DFT results

HLE17 predicts that CSe2 (Cmce, no. 64) (P = 4.5 GPa) has a computed direct band gap of 1.684 eV.
r2SCAN+D3(BJ) gives AsS (C2/c) a volume per atom of 24.9 Å^3/atom. When it is measured, the volume is 25.21 Å³/atom (diffraction).
SevenNet-l3i5 (machine-learned potential) predicts that MnPtGe (P6_3/mmc, no. 194) (remark: without LO-TO splitting) has an ω_max(Γ) of 219 cm⁻¹.
r2SCAN gives ZnGa3 (P4/mmm) a volume per atom of 16.9 Å^3/atom.
r2SCAN predicts that Pb2BeCd3Se6 (P3m1) has a me* of 0.66 mₑ.
PBEsol predicts that ordered AgAl0.5Ga0.5Se2 (I-4, no. 82) has a minimum optical phonon frequency ω_min at the Γ point (imaginary modes negative) of 26.22 cm⁻¹, a threshold energy for strong absorption (10 per micrometer) of 2.074 eV, a reflectance (589 nm) of 31.92 %, a n(589 nm) of 3.517, a k at 589 nm of 0.510 and a n(193 nm) of 1.844.
PBEsol gives ordered In0.6Al0.4As (C2/m, no. 12) a ΔHf of -0.12 eV/atom.
PBEsol predicts that K2ScTlCl6 (R3) (R3 order with 30% unlike pairs) has a volume per atom of 30.4 Å^3/atom.
SevenNet-0 (machine-learned potential) gives MnNi5Zn6 (Immm, no. 71) a minimum optical phonon frequency ω_min at the Γ point (imaginary modes negative) of 74.28 cm⁻¹.
r2SCAN+D3(BJ) gives C10H10AuN2S8 (P-1) a volume per atom of 13.2 Å^3/atom. Experimentally, it has a volume of 13.30 Å³/atom (150 K, diffraction).
PBEsol+SOC gives TaRu3 (Pm-3m, no. 221) (cell parameters taken from VRu3) a DOS near EF (about ±0.2 eV) of 0.973 states/eV per atom, an average Fermi velocity of 5.355 10⁵ m/s, a G_Hill of 185.7 GPa, a Hill Young's modulus EH of 485.9 GPa, an elastic tensor component C11 of 583.2 GPa and an elastic tensor component C12 of 342.6 GPa.
LDA predicts that ordered Cs1.5Rb0.5O (P-4m2, no. 115) (remark: without LO-TO splitting) has an ω_max(Γ) of 286 cm⁻¹.
revTPSS gives V3WCN2 (Imm2, no. 44) (remark: doubtful: it includes the strain energy of another functional's geometry) a ΔHf of -0.69 eV/atom.
LC-ωPBE gives BaGa2HfO6 (R-3) a computed direct band gap of 10.73 eV.
MVS predicts that YMn2SnSi (I4mm) (+2% uniaxial strain along [110]) has a computed bandgap of 0.00 eV.
SOGGA11 gives LaBiO4 (C2/c, no. 15) a me* of 0.57 mₑ.
r2SCAN predicts that C (C2/m, no. 12) has a volumetric mass density of 3.273 g cm⁻³, a nearest-neighbor distance averaged over all atoms of 1.520 Å, a lattice constant a of 7.045 Å, a b of 2.515 Å, a c lattice constant of 4.283 Å and a β angle of the conventional unit cell of 105.4 degrees. When C (hexagonal diamond (lonsdaleite, 2H), P63/mmc) is measured, the density is 3.52 g/cm³ (theoretical density from lattice constants).
PET-OMAD-S (machine-learned potential) predicts that MAX-phase Mo2GaC (shear strain of +6.75% between the [1-100] and [11-20] directions) has a strain energy per atom of 13.59 meV atom⁻¹ and a τ_shear of 5.115 GPa.
HISS predicts that Ca5PdCd4 (P4/mmm, no. 123) has a computed bandgap of 0.00 eV.
r2SCAN predicts that Ta2W3Ge (Cmmm, no. 65) has a volumetric mass density of 16.73 g cm⁻³, a nearest-neighbor distance averaged over all atoms of 2.743 Å, a lattice constant a of 4.418 Å, a b of 13.30 Å, a c lattice constant of 3.331 Å and a mean bond length between the Ge site and its 14 nearest neighbours of 2.937 Å.
rVV10 predicts that CH3PbNO (Pnma, no. 62) has a me* of 0.82 mₑ.
PBEsol predicts that Rb2Al2BiAsH2 (Pm, no. 6) ([010] axis strained uniaxially by -1.6%) (remark: doubtful) has a hole effective mass mh* harmonically averaged over directions of 0.221 mₑ.
r2SCAN gives Nb2RuAg3 (P6_3/mmc, no. 194) (remark: without LO-TO splitting) an ω_max(Γ) of 346 cm⁻¹.
revTPSS gives Bi2RuAlO6 (R-3, no. 148) ((0001)-plane biaxial strain: +1.5%) a DOS near EF (about ±0.2 eV) of 0.430 states/eV per atom, a spin polarisation in the vicinity of the Fermi level of -96.68 % and a largest local spin magnetic moment μ_spin of 0.728 μ_B.